Computed values

Compound, Space group, System, Functional, Remark, Result, experiment
MgCaO2, R-3m, -, SevenNet-l3i5 (machine-learned potential), -, volume per atom 12 Å^3/atom, -
Ba2Au, Fm-3m, -, OFR2, -, ΔEf -0.5 eV atom⁻¹, -
GaAl4N5, I4/m, -, AK13, -, average high-frequency dielectric constant 5.109; direction-averaged n(0) 2.260; extraordinary minus ordinary refractive index 0.013, -
KZrAsO5, C2/c, -, r²SCAN, -, ΔEf -2.5 eV atom⁻¹, -
CdScSe2, R-3m, -, GGA-PBEsol, -, directionally averaged resistivity–mean free path product 17.94 10⁻¹⁶ Ω m²; product of resistivity and electron mean free path in the ab plane 27.80 10⁻¹⁶ Ω m²; ρ0 × λ (∥ c) 10.49 10⁻¹⁶ Ω m²; Poisson's ratio from the Hill-averaged bulk and shear moduli 0.277; polycrystalline longitudinal sound velocity 4.020 km/s; transverse elastic wave velocity in the polycrystal 2.234 km/s, -
MgRhSb, F-43m, -, r²SCAN, -, min. optical phonon freq. at Γ (imag. as negative) 167.3 1/cm, -
Zn3Hg2Te5, R3m, -, PET-MAD-S 1.6 (machine-learned potential), -, bulk modulus 43 GPa, -
MgCdS2, P-4m2, -, r2SCANh, -, theoretical VBM–CBM gap 3.2 eV, -
Mg2Pb5S4Se3, R3m, -, HISS, -, theoretical VBM–CBM gap 0.9 eV, -
ZrNbAl4, F-43m, +1% biaxial strain in the (001) plane, r2SCAN+rVV10, -, "near-Fermi-level density of states (DOS, window half-width ≈ 0.2 eV) 0.367 states/eV per atom; strain energy 3.209 meV/atom; direction-averaged in-plane stress σip (positive for tension) 3.047 GPa", -
Li2InGaS4, I-4, -, MACE-MPA-0 (machine-learned potential), -, volume per atom 22 Å^3/atom, -
hawleyite (CdS), -, +1.5% uniaxial strain along [111], r²SCAN, -, lattice parameter a 5.895 Å; density 4.686 g/cm^3; average nearest-neighbour interatomic distance 2.551 Å; minimum distance from Cd to its nearest neighbors 2.551 Å; longest Cd–X distance (X = first-shell neighbor) 2.557 Å; mean lateral strain ε_lat -0.470 %, "unstrained CdS (cubic, F-43m): a = 5.82 Å (X-ray diffraction); unstrained CdS (sphalerite, F-43m): density 4838 kg/m³"
InGaAlN3, Cm, -, r²SCAN, -, volume per atom 12 Å^3/atom, -
Cs2CaBrClI2, Immm, -, GGA-PBEsol, -, modulus of rigidity (Hill average) 6.62 GPa; aggregate Young's modulus Y (VRH) 17.36 GPa; largest normal-mode wavenumber at the simulation cell's Brillouin-zone center 253.4 1/cm; excess enthalpy over a mechanical mixture of I4/mmm Cs2CaCl2I2 and I4/mmm Cs2CaBr2I2 0.856 meV/atom; Poisson's ratio from the Hill-averaged bulk and shear moduli 0.312; polycrystalline longitudinal sound velocity 2.493 km/s, -
YGe2NbO8, I-4, -, GGA-PBEsol, -, theoretical VBM–CBM gap 2.9 eV, -
Hf2SnGeO8, Cmmm, -, HSE, -, theoretical VBM–CBM gap 3.7 eV, -
InAlBP3, P3m1, -, GGA-PBEsol, -, modulus of rigidity (Hill average) 43.91 GPa; aggregate Young's modulus Y (VRH) 112.8 GPa; elastic modulus C11 133.6 GPa; elastic modulus C12 51.96 GPa; elastic modulus C13 52.48 GPa; elastic modulus C33 223.9 GPa, -
SnGe2Se6, C2/c, -, MACE-MPA-0+D3(BJ) (machine-learned potential), -, min. optical phonon freq. at Γ (imag. as negative) 35.17 1/cm, -
RhIn2, Fm-3m, on the lattice of AuIn2, DFT-LDA, -, theoretical VBM–CBM gap 0.0 eV, -
CaNi3ZnAl, P2/m, -, GGA-PBEsol, -, volume per atom 15 Å^3/atom, -
ZnPb2SnTe4, P2/m, -, r²SCAN, without LO-TO splitting, highest optical phonon frequency at Γ 120 1/cm, -
CoNiAgAl, Pmm2, -, optB88-vdW, doubtful: it includes the strain energy of another functional's geometry, ΔEf 0.0 eV atom⁻¹, -
Ag2Br3Cl, Pm, -, r2SCAN+D3(BJ), -, bulk modulus 22 GPa, -
HfInN2, P4/mmm, -, RPA@r2SCAN, -, excess enthalpy over a mechanical mixture of Fm-3m HfN and Fm-3m InN 196.7 meV/atom, -
AlNbO4, P2/c, -1% biaxial strain in the (100) plane, DFT-LDA, -, volume per atom 10 Å^3/atom, -
Ba2AlNbO6, Fm-3m, -, r2SCAN+D3(BJ)-ATM, without LO-TO splitting, highest optical phonon frequency at Γ 768 1/cm, -
MgAu2Ga, P4/mmm, -, PET-OMat-S (machine-learned potential), -, volume per atom 18 Å^3/atom, "MgAu2Ga (P63/mmc): volume 17.91 Å³/atom (297 K, diffraction)"
PbCdSe2, P4/nmm, -, GGA-PBEsol, -, ΔEf -0.5 eV atom⁻¹, -
FeSb2, I4/mcm, -, MACE-MPA-0 (machine-learned potential), without LO-TO splitting, highest optical phonon frequency at Γ 150 1/cm, "FeSb2 (orthorhombic Pnnm): highest zone-centre phonon 269.1 cm⁻¹ (single crystal, 295 K, infrared reflectance)"
Hf2PtSe3Te3, Cm, -, r2SCAN+D3(BJ), -, ΔEf -1.0 eV atom⁻¹, -
Rb2Ag2ThO4, C2/m, -, r²SCAN, -, direction-averaged hole mass mh (harmonic mean) 1.842 m_e; largest normal-mode wavenumber at the simulation cell's Brillouin-zone center 623.6 1/cm, -
Ti2NbCoIr2Al6, Amm2, -, OFR2, -, "near-Fermi-level density of states (DOS, window half-width ≈ 0.4 eV) 0.497 states/eV per atom; excess enthalpy over a mechanical mixture of Cmmm Ti3CoIr2Al6 and Cmmm Nb3CoIr2Al6 -11.72 meV/atom", -